According to HSEsol, Y6WO12 (R-3) has a cell volume per atom of 13.1 Å^3/atom. Experiment gives it a volume of 13.45 Å³/atom (diffraction).
At the DFT (r2SCAN) level, MnPd7 (Fm-3m) shows a cell volume per atom of 14.9 Å^3/atom.